DFT results

As measured, CaCl2 (Pnnm) has a volume of 28.09 Å³/atom (diffraction). PBEsol predicts that orthorhombic CaCl2 in Pnnm has a volume of 27.3 Å³/atom.
LDA gives K2PdF3Cl in Amm2 a volume of 17.7 Å³/atom.
As measured, unstrained Si (Ia-3) has a volume of 18.26 Å³/atom (diffraction). PET-OMAD-S (machine-learned potential) predicts that Si in Ia-3 (+1.5% [110] uniaxial strain) has a volume of 18.1 Å³/atom.
MS-PBEl predicts that Au2SnSb in P4/mmm (+1.6% [110] uniaxial strain) has a volume of 22.9 Å³/atom.
Measurements on CoPt3 (Pm-3m) find a volume of 14.06 Å³/atom (diffraction). HSE06 predicts that CoPt3 in Pm-3m has a volume of 14.6 Å³/atom.
rev-vdW-DF2 predicts that Ni2AsI in R3m (under an applied pressure of 1 GPa) has a volume of 19.6 Å³/atom.
Measurements on unstrained C4H5IN2O (P-1) find a volume of 12.42 Å³/atom (296 K, diffraction). HSE06+D3 gives C4H5IN2O in P-1 (-4.5% (010) biaxial strain) a volume of 11.5 Å³/atom.
As measured, unstrained Ca2GeO4 (Pnma) has a volume of 14.46 Å³/atom (295 K, diffraction). rigid-ion Morse (force field) predicts that K2NiF4-type Ca2GeO4 in I4/mmm (+0.75% (100) biaxial strain) has a volume of 11.8 Å³/atom.
PBEsol predicts that FeSe4 in C2/m has a volume of 19.3 Å³/atom.
LDA gives CsCl-type CsBr in Pm-3m (-1.6% biaxial strain in the (110) plane) a volume of 34.7 Å³/atom.
PET-OMat-S (machine-learned potential) predicts that NbMoPt6 in P4/mmm (-0.5% (001) biaxial strain) has a volume of 15.8 Å³/atom.
r2SCAN predicts that GeSnC in Ima2 has a volume of 17.9 Å³/atom.